HSE06 predicts that Mg<sub>2</sub>TiO<sub>4</sub> (magnesium orthotitanate) [Imma, #74] (at p = 16 GPa) has a V/N of 9.8 Å3/atom.

r2SCAN+D3(BJ) predicts that In<sub>2</sub>TeSe [P-6m2, #187] has a V/N of 32.7 Å3/atom.

optPBE-vdW gives Sb<sub>8</sub>S<sub>9</sub> [R-3m, #166] (-2.4% strain applied along the [1-100] axis) a V/N of 26.4 Å3/atom.

SG4 predicts that Mg3Pd4Al [I4/mmm] has a V/N of 15.1 Å3/atom.

r²SCAN gives AgCrTe<sub>2</sub> [Cm, #8] (remark: not the ground state) a V/N of 26.2 Å3/atom.

r2SCAN+D3(BJ) predicts that LiMgPt3Si [R3m] has a V/N of 15.4 Å3/atom.

r2SCAN+rVV10 predicts that Zr<sub>2</sub>RhNiCu<sub>2</sub>In<sub>2</sub> [P-4m2, #115] has a V/N of 16.1 Å3/atom.

MACE-MPA-0 (machine-learned potential) predicts that Zr3PtPdNiSi3 [P-62m] has a V/N of 16.3 Å3/atom.

MACE-MPA-0 (machine-learned potential) gives LuScO<sub>3</sub> (lutetium scandate) [R3c, #161] a V/N of 12.7 Å3/atom.

GGA-PBEsol gives Y4PdAl3 [Pmm2] a V/N of 23.4 Å3/atom.

r2SCAN+D3(BJ) gives 2H-niobium diselenide [P6<sub>3</sub>/mmc, #194] (+3% strain applied along the [1-100] axis) a V/N of 22.6 Å3/atom. Experimentally, unstrained NbSe2 (P63/mmc) has a volume of 21.44 Å³/atom (diffraction).

GGA-PBEsol gives Cd<sub>5</sub>Mg<sub>2</sub>Se<sub>2</sub>Te<sub>5</sub> [R3m, #160] a V/N of 32.1 Å3/atom.

r²SCAN predicts that TiNi2In [P4/mmm] has a V/N of 14.3 Å3/atom.

GGA-PBEsol gives YScNb<sub>3</sub>C<sub>4</sub> [Cm, #8] (ε<sub>biax</sub> = +2.4% in the (001) plane) a V/N of 13.7 Å3/atom.

PET-MAD-S 1.6 (machine-learned potential) predicts that KSn<sub>2</sub>As<sub>2</sub> [R-3m, #166] has a V/N of 28.1 Å3/atom.

GGA-PBEsol predicts that BeCu<sub>2</sub>ZrS<sub>4</sub> [P1, #1] has a V/N of 17.1 Å3/atom.

r2SCAN+D3(BJ) gives 1T-titanium ditelluride a V/N of 27.0 Å3/atom. In the lab, TiTe2 (P-3m1) shows a volume of 26.76 Å³/atom (diffraction).

PET-OMat-S (machine-learned potential) predicts that Mn<sub>3</sub>Co<sub>3</sub>Ni<sub>2</sub> [Immm, #71] (ε<sub>biax</sub> = +3% in the (100) plane) has a V/N of 11.8 Å3/atom.

vdW-DF-cx predicts that Cu3Au-type Pt<sub>3</sub>Sn has a V/N of 16.4 Å3/atom. Experiment gives it a volume of 16.00 Å³/atom (diffraction).

HSE06 gives Cd3HgS4 [Pmm2] a V/N of 25.7 Å3/atom.

PET-OMat-S (machine-learned potential) predicts that Ni<sub>2</sub>AgCuIn<sub>2</sub> [P-6m2, #187] has a V/N of 15.8 Å3/atom.

GGA-PBEsol predicts that Ti5Al2C3 [R-3m] (-1% biaxial strain in the (11-20) plane) has a V/N of 12.7 Å3/atom.

GGA-PBEsol predicts that Ag<sub>7</sub>In [Fmmm, #69] has a V/N of 17.2 Å3/atom.

PET-OMat-S (machine-learned potential) predicts that WV<sub>2</sub>O<sub>6</sub> [P4<sub>2</sub>/mnm, #136] (-0.75% strain applied along the [100] axis) has a V/N of 11.2 Å3/atom. In experiments on unstrained WV2O6 (P42/mnm), the volume is 10.55 Å³/atom (diffraction).

GGA-PBEsol predicts that Mn<sub>2</sub>Ga<sub>2</sub>Si [P-3m1, #164] (non-spin-polarized) has a V/N of 13.6 Å3/atom.

GGA-PBEsol gives UAu2 [Cmcm] a V/N of 20.9 Å3/atom. Experimentally, UAu2 (P-3m1) has a volume of 20.30 Å³/atom (diffraction).

SOGGA predicts that Ca<sub>3</sub>SiO [Pnma, #62] has a V/N of 20.2 Å3/atom. As measured, it has a volume of 20.98 Å³/atom (diffraction).

r²SCAN predicts that Rh<sub>3</sub>CuAl<sub>4</sub> [P4/mmm, #123] has a V/N of 13.1 Å3/atom.

r²SCAN gives V6Ga2C [I4/mmm] a V/N of 12.8 Å3/atom.

PET-MAD-S 1.6 (machine-learned potential) predicts that HfSiTe (hafnium silicon telluride) [P4/nmm, #129] has a V/N of 22.6 Å3/atom. Experimentally, it has a volume of 21.84 Å³/atom (diffraction).

N12 gives IrIn6O12 [R-3] (-0.5% uniaxial strain along [0001]) a V/N of 12.1 Å3/atom.

r2SCAN+rVV10 gives GeIn<sub>4</sub>STe<sub>6</sub> [P-3m1, #164] (ε<sub>biax</sub> = -2% in the (0001) plane) a V/N of 28.9 Å3/atom.